First-principles data

## CrB-type ThIr
r²SCAN results
shear modulus: 22 GPa
Young's modulus: 64 GPa

## Cs3MnCl5 (space group I4/mcm)
r2SCAN+U+rVV10 results
shear modulus: 9 GPa
Young's modulus: 23 GPa

## Zr2SnC MAX phase
r²SCAN results
shear modulus: 87 GPa
Young's modulus: 215 GPa
measured: Young's modulus = 178 GPa

## lithium copper germanide (Li2CuGe) (space group F-43m)
r2SCAN+rVV10 results
shear modulus: 49 GPa
Young's modulus: 120 GPa

## Ti5Si2C3 MAX phase
r²SCAN results
shear modulus: 142 GPa
Young's modulus: 340 GPa

## ZnGaSnBi3 intermetallic (space group Imm2)
r2SCAN+rVV10 results
shear modulus: 19 GPa
Young's modulus: 50 GPa

## τ-MnAl (space group P4/mmm)
r²SCAN results
shear modulus: 83 GPa
Young's modulus: 193 GPa

## TaOs2 intermetallic (space group I41/amd)
GGA-PBEsol results
shear modulus: 150 GPa
Young's modulus: 391 GPa

## OsSb16Si16Te47 (space group P1)
r2SCAN+rVV10 results
shear modulus: 14 GPa
Young's modulus: 36 GPa

## La2Pt3Ge (space group R-3m)
r²SCAN results
shear modulus: 50 GPa
Young's modulus: 134 GPa

## dysprosium ruthenium silicide (DyRu2Si2) (space group I4/mmm)
r²SCAN results
shear modulus: 87 GPa
Young's modulus: 223 GPa

## hafnium palladium phosphide (Hf3Pd4P3) (space group Pnma)
r²SCAN results
shear modulus: 73 GPa
Young's modulus: 195 GPa

## ScSiO3 (space group P-31m)
r²SCAN results
shear modulus: 65 GPa
Young's modulus: 168 GPa

## Ta6Fe7 (space group R-3m)
r²SCAN results
shear modulus: 103 GPa
Young's modulus: 261 GPa
measured: Young's modulus = 269 GPa (nanoindentation)

## magnesium zinc sulfide (MgZn4S5) (space group P3m1)
r2SCAN+rVV10 results
shear modulus: 30 GPa
Young's modulus: 80 GPa

## post-perovskite CaRhO3
r²SCAN results
shear modulus: 85 GPa
Young's modulus: 219 GPa

## ScMgNi (space group Cmcm)
r²SCAN results
shear modulus: 29 GPa
Young's modulus: 76 GPa

## Ba8Pt5 intermetallic (space group R-3m)
r²SCAN results
shear modulus: 11 GPa
Young's modulus: 28 GPa

## Cu4Hg8PdGa3S16 (space group I-4)
r²SCAN results
shear modulus: 23 GPa
Young's modulus: 61 GPa

## rhombohedral BiFeO3 (space group R3c)
r²SCAN results
shear modulus: 37 GPa
Young's modulus: 99 GPa

## Fe2Co5Ga (space group Pbam)
r²SCAN results
shear modulus: 60 GPa
Young's modulus: 161 GPa

## zinc-blende BAs
r²SCAN results
shear modulus: 137 GPa
Young's modulus: 310 GPa
measured: shear modulus = 128 GPa (cubic), Young's modulus = 388 GPa (cubic, single crystal)

## Ca2CdN2 (space group I4/mmm)
r²SCAN results
shear modulus: 47 GPa
Young's modulus: 119 GPa

## CoSn(BO3)2 (space group R-3)
r2SCAN+U results
shear modulus: 82 GPa
Young's modulus: 213 GPa

## TcFe8 intermetallic (space group Fmmm)
r²SCAN results
shear modulus: 63 GPa
Young's modulus: 170 GPa

## Cr3BO6 (space group Pnma)
r²SCAN results
shear modulus: 123 GPa
Young's modulus: 310 GPa

## Pd2Ag2Al intermetallic (space group I4/mmm)
r²SCAN results
shear modulus: 47 GPa
Young's modulus: 127 GPa

## cementite-type Cr3C
r²SCAN results
shear modulus: 149 GPa
Young's modulus: 355 GPa

## Sc3Rh2In3 intermetallic (space group P-62m)
r2SCAN+rVV10 results
shear modulus: 45 GPa
Young's modulus: 117 GPa

## scandium zinc oxide (Sc3ZnO) (space group Cmcm)
r²SCAN results
shear modulus: 66 GPa
Young's modulus: 164 GPa

## Sc2CoCuSn2 intermetallic (space group P3m1)
LDA results
shear modulus: 50 GPa
Young's modulus: 130 GPa

## Hf5Ge3B (space group P63/mcm)
r²SCAN results
shear modulus: 103 GPa
Young's modulus: 250 GPa